Simulation summary

Formula; Space group; Case; Theory; Remark; Result; experimental value
rutile MnF2; P42/mnm; -; SCAN; not the ground state; largest spin moment on one atom 4.535 μB; ordered moment = 4.98 μB (rutile, for Mn, extrapolated to 0 K)
CrN; I4/mmm; -2.4% uniaxial strain along [110]; GGA-PBEsol; doubtful: differences from other cells or methods may come from unequal k-meshes, smearings or other settings; largest spin moment on one atom 1.947 μB; unstrained CrN (phase not stated): ordered moment = 2.36 μB (for Cr, 4.2 K, low-temperature distorted phase, neutron diffraction)
AuCrS2; R-3m; -; PBEsol+U; -; largest spin moment on one atom 2.920 μB; -
NaLiCr3O7; Pm; -; PBE+U; -; largest spin moment on one atom 2.840 μB; -
Cr2Ru2Al3B2; P4/mmm; -; GGA-PBE; -; largest spin moment on one atom 1.590 μB; -
AgMn2InTe4; I-42m; -; GGA-PBEsol; -; largest spin moment on one atom 4.421 μB; -
PbFe2SnO6; R3; -1.6% uniaxial strain along [0001]; PBE+U; -; largest spin moment on one atom 4.113 μB; -
K2VSi2O7; C2/c; -; PBE+U; -; largest spin moment on one atom 1.010 μB; -
Mg2MnOsO6; P21/c; -; r²SCAN; -; largest spin moment on one atom 3.810 μB; -
NiN6H12O4; C2/m; +3.6% uniaxial strain along [010]; DFT-LDA; -; largest spin moment on one atom 1.402 μB; -
CoGaO3; Cmcm; -; PBE+U; -; largest spin moment on one atom 2.830 μB; -
MnCo2TiF10; P21/c; -; PBE+U; -; largest spin moment on one atom 4.650 μB; -
Ge2MoCrTe6; -; free-standing 2D crystal, +2% uniaxial strain in its plane, at right angles to a shortest lattice vector; rSCAN; -; largest spin moment on one atom 3.087 μB; -
zincochromite (ZnCr2O4); -; +2.4% biaxial strain in the (001) plane, other dimensions held; r²SCAN; not the ground state; "largest spin moment on one atom 2.479 μB; energy relative to the unstrained cell 15.78 meV/atom; mean in-plane stress, positive in tension 9.678 GPa"; -
MgCoO2; Cm; +1% biaxial strain in the (100) plane; DFT-LDA; -; largest spin moment on one atom 2.135 μB; -
Pb2TiTaO6; P4/mmm; -0.8% uniaxial strain along [110]; GGA-PBE; doubtful; largest spin moment on one atom 0.352 μB; -
VMnFe4; P-6m2; +1.5% biaxial strain in the (0001) plane; rev-vdW-DF2; doubtful; largest spin moment on one atom 2.923 μB; -
schafarzikite-type CoSb2O4; -; -; r²SCAN; -; largest spin moment on one atom 2.660 μB; ordered moment = 3.73 μB (for Co, neutron powder diffraction)
α-NaMnO2; C2/m; -; revPBE+U; not the ground state; largest spin moment on one atom 3.656 μB; ordered moment = 2.92 μB (for Mn, neutron powder diffraction)
Cs2KNiF5; P4/mbm; -; r²SCAN; -; largest spin moment on one atom 1.720 μB; -
CuCrHfSe4; P2/m; -1% uniaxial strain along [001]; GGA-PBEsol; -; "largest spin moment on one atom 2.815 μB; energy relative to the unstrained cell 0.531 meV/atom; uniaxial stress, positive in tension -0.838 GPa"; -
cubic spinel CuRh2O4; -; -; GGA-PBE; -; largest spin moment on one atom 0.303 μB; CuRh2O4 (tetragonally distorted spinel, I41/amd): ordered moment = 0.56 μB (powder, for Cu, 4 K, neutron scattering)
MnCr2Se4; C2/m; -; GGA-PBEsol; -; largest spin moment on one atom 3.841 μB; -
Gd3SnC; Pm-3m; on the lattice of Gd3AlC; GGA-PBE; -; largest spin moment on one atom 6.855 μB; -
BaSrMn4O8; Immm; -; PBE+U; -; largest spin moment on one atom 3.740 μB; -
Na2Mn2AsSb; P4mm; -2.25% biaxial strain in the (001) plane; DFT-LDA; -; largest spin moment on one atom 3.802 μB; -
AgCrSe2; R3m; -; GGA-PBEsol; -; largest spin moment on one atom 2.925 μB; ordered moment = 2.53 μB (for Cr, at 1.5 K, by neutron diffraction, on a powder)
La5NiPb3; P63/mcm; -; GGA-PBE; -; largest spin moment on one atom 0.000 μB; -
GdYN2; P-6m2; at 5 GPa; r²SCAN; -; largest spin moment on one atom 6.764 μB; -
Ba2La2V4O11; Cmmm; -; PBE+U; -; largest spin moment on one atom 1.860 μB; -
MnZnO2; Cm; -; SCAN; -; largest spin moment on one atom 4.320 μB; -
CrAlO2Cl2; Pmm2; -1.5% uniaxial strain along [010]; GGA-PBE; -; largest spin moment on one atom 2.347 μB; -